Calculated properties

C12H12O4 (C2/m)
functional: optB88-vdW
atomic volume: 8.5 A^3/atom
experiment: volume 9.20 Å³/atom (293 K, diffraction)

magnesium hafnium indium carbide MgHf4InC2 (P-6m2)
functional: r2SCAN meta-GGA
density: 10.21 g cm⁻³
⟨dNN⟩: 2.495 Å
lattice parameter a: 3.292 Å
c-axis lattice parameter: 15.21 Å
average Hf-site bond length (3 nearest neighbors): 2.261 Å

ZnCd5S2Te4 (Cm), +1.5% (001) biaxial strain
functional: HSE06 hybrid DFT
calculated lowest direct band-gap energy E_dir: 1.344 eV
energy difference ΔE with respect to the unstrained lattice: 3.790 meV/atom
average of the two in-plane principal stresses (tension taken as positive): 1.207 GPa

intermetallic FeIr2Zn (P4/mmm), +1% (001) biaxial strain
functional: GGA-PBEsol
lattice strain perpendicular to the (001) planes: -1.309 %

HfMg4SiO8 (P3m1)
functional: GGA-PBEsol
strong-absorption edge at α = 10 × 10⁴ cm⁻¹: 5.651 eV
power reflection coefficient at 589 nm: 8.934 %
refractive index n (λ = 589 nm): 1.853
Im(ñ) at 589 nm: 0.000
refractive index n (λ = 193 nm): 2.512
Im(ñ) at 193 nm: 0.493

double perovskite MoMnBa2O6 (Fm-3m)
functional: r2SCAN meta-GGA
isotropic Poisson ratio (VRH): 0.286
speed of sound (longitudinal, polycrystalline): 5.986 km/s
transverse wave speed cT in a polycrystalline solid: 3.279 km/s
Debye temperature ΘD from the average sound velocity: 454.7 K

calcium tantalum oxide Ca2TaO3 (Immm), at p = 12 GPa
functional: GGA-PBEsol
calculated bandgap energy: 0.00 eV

Pb4SnS4Te (I4mm), +1% uniaxial strain along [100], other dimensions held
functional: HSE06 hybrid DFT
calculated lowest direct band-gap energy E_dir: 0.946 eV

Ag2SnSiTe4 (P1), +3% uniaxial strain along [010]
functional: GGA-PBEsol
maximum first-shell bond length around tellurium: 3.251 Å
⟨ε⊥⟩: -1.053 %

intermetallic Ir7Ni (Fm-3m)
functional: SevenNet-0 (machine-learned potential)
formation energy: 0.04 eV/atom

intermetallic Ag8Cu (C2/m), +3% (100) biaxial strain
functional: SG4
DOS near EF (about ±0.2 eV): 0.267 states/eV per atom

mercury cadmium sulfide Hg2Cd5S7 (I-4m2)
functional: r2SCAN meta-GGA
remark: without LO-TO splitting
highest phonon wavenumber at q = 0 (without LO–TO splitting): 290 cm-1

cobalt nitride Co2N (P4_2/mnm)
functional: GGA-PBEsol
remark: doubtful: two programs disagree under PBEsol
formation energy: -0.09 eV/atom

manganese selenide MnSe (P-3m1), +1% (0001) biaxial strain
functional: HSE06 hybrid DFT
net spin moment: 0.00 μB/atom

C (C2/m), -1% uniaxial strain parallel to [100]
functional: MACE-MPA-0 (machine-learned potential)
atomic volume: 6.1 A^3/atom
experiment: unstrained C (Fd-3m): volume 5.67 Å³/atom (323 K, diffraction)

La3CP (Cmcm)
functional: GGA-PBEsol
DOS near EF (about ±0.2 eV): 0.885 states/eV per atom
GH: 34.94 GPa
modulus of elasticity (Hill average): 89.17 GPa
isotropic Poisson ratio (VRH): 0.276
speed of sound (longitudinal, polycrystalline): 4.165 km/s
transverse wave speed cT in a polycrystalline solid: 2.316 km/s

intermetallic Co4CuRhAl2 (Cmmm)
functional: PET-OMat-S (machine-learned potential)
B0: 159 GPa

intermetallic Co3RhNi2 (P3m1)
functional: GGA-PBEsol
atomic volume: 11.1 A^3/atom

niobium tin sulfide NbSnS4 (Pmmn)
functional: r²SCAN-L
remark: doubtful: it includes the strain energy of another functional's geometry
formation energy: -0.61 eV/atom

intermetallic RuAl3 (P6_3/mmc)
functional: GGA-PBEsol
B0: 148 GPa

Zr4FeN2 (Cmcm), no spin
functional: WC
DOS near EF (about ±0.4 eV): 0.549 states/eV per atom

intermetallic ScPdGa (P-6m2)
functional: WC
DOS near EF (about ±0.2 eV): 0.583 states/eV per atom
avg. Fermi velocity vF: 4.411 10⁵ m/s

A15 IrNb3, -0.5% uniaxial strain parallel to [111]
functional: PET-OMAD-S (machine-learned potential)
energy difference ΔE with respect to the unstrained lattice: 0.212 meV/atom
stress along the uniaxial loading direction (positive for tension): -0.894 GPa

Ruddlesden-Popper ZrBa2O4, +1% uniaxial strain parallel to [001]
functional: r2SCAN meta-GGA
calculated bandgap energy: 3.65 eV

InSbS3Se (P1)
functional: PET-OMat-S (machine-learned potential)
B0: 10 GPa

AuCu5Sn2 (Pmm2)
functional: GGA-PBEsol
formation energy: -0.04 eV/atom

intermetallic Hg4LaZn (Pmma)
functional: r2SCAN meta-GGA
DOS near EF (about ±0.4 eV): 0.379 states/eV per atom

intermetallic LuMgSn2 (P4/nmm)
functional: GGA-PBEsol
wavenumber of the lowest-lying optical phonon at the Brillouin zone centre (negative if imaginary): 57.67 cm-1

CaCuZn2Se4 (I-42m)
functional: vdW-DF-C09
remark: doubtful: the average over energy may be far from the value at the Fermi level itself, and can even change the other way
DOS near EF (about ±0.2 eV): 0.968 states/eV per atom

ZnIn2SnO6 (R3)
functional: DD-r²SCANH
calculated bandgap energy: 3.71 eV

intermetallic MnAl2 (P4/mmm), 120° spin-spiral state
functional: r2SCAN meta-GGA
net spin moment: 0.00 μB/atom

thallium erbium vanadium oxide Tl3ErV2O8 (P-3m1)
functional: GGA-PBEsol
density: 7.277 g cm⁻³
⟨dNN⟩: 1.948 Å
lattice parameter a: 5.923 Å
c-axis lattice parameter: 7.588 Å
Tl-site bond distance averaged over the first neighbor shell: 2.883 Å